DFT results

[RPBE] trigonal Nb3CN2 (space group P-3m1) (remark: doubtful: it includes the strain energy of another functional's geometry): heat of formation = -0.74 eV per atom
[PBE] cubic LiSb2 (space group Pa-3): heat of formation = 0.08 eV per atom
[PET-OMat-S (machine-learned potential)] orthorhombic ordered Cd0.5Hg0.5Se0.5Te0.5 (space group Pmm2): heat of formation = -0.35 eV per atom
[rev-vdW-DF2] rhombohedral Ge2GaSbTe5 (space group R3m): heat of formation = -0.12 eV per atom
[LDA] rhombohedral Hf2BO (space group R-3m): heat of formation = -1.86 eV per atom
[vdW-DF2] Ta2O5 (space group Pbam): heat of formation = -3.14 eV per atom; vs expt.: Ta2O5 (phase not stated): formation enthalpy -489 kcal/mol (298 K)
[PBE] cubic SrSi2: heat of formation = -0.36 eV per atom; vs expt.: SrSi2 (I41/amd): formation enthalpy -120.9 kJ/mol (298 K, Knudsen effusion mass spectrometry and weight loss)
[r²SCAN] hexagonal Cd2BiCl (space group P-6m2) (remark: doubtful: it includes the strain energy of another functional's geometry): heat of formation = -0.37 eV per atom
[PBEsol] orthorhombic HfZr2SiN2 (space group Amm2): heat of formation = -1.09 eV per atom
[r²SCAN] μ-phase Ta7Fe6 (remark: doubtful: it includes the strain energy of another functional's geometry): heat of formation = -0.04 eV per atom
[rSCAN] trigonal ordered ZrSe1.5Te0.5 (space group P-3m1) (remark: doubtful: it includes the strain energy of another functional's geometry): heat of formation = -1.41 eV per atom
[r²SCAN] orthorhombic ordered Hf0.25Zr0.75Se2 (space group Pmmm) (remark: doubtful: it includes the strain energy of another functional's geometry): heat of formation = -1.19 eV per atom